Computed values

Formula, Case, experiment, Method, Remark, Highest Γ-point phonon frequency [cm⁻¹]
perovskite CsCdF3, -, -, r2SCAN, without LO-TO splitting, 386
tetragonal ZrO2, "+3% biaxial strain in the (001) plane, other dimensions held", "unstrained ZrO2 (tetragonal, P42/nmc): highest zone-centre phonon 648 cm⁻¹ (powder, Raman spectroscopy)", PBE, without LO-TO splitting, 585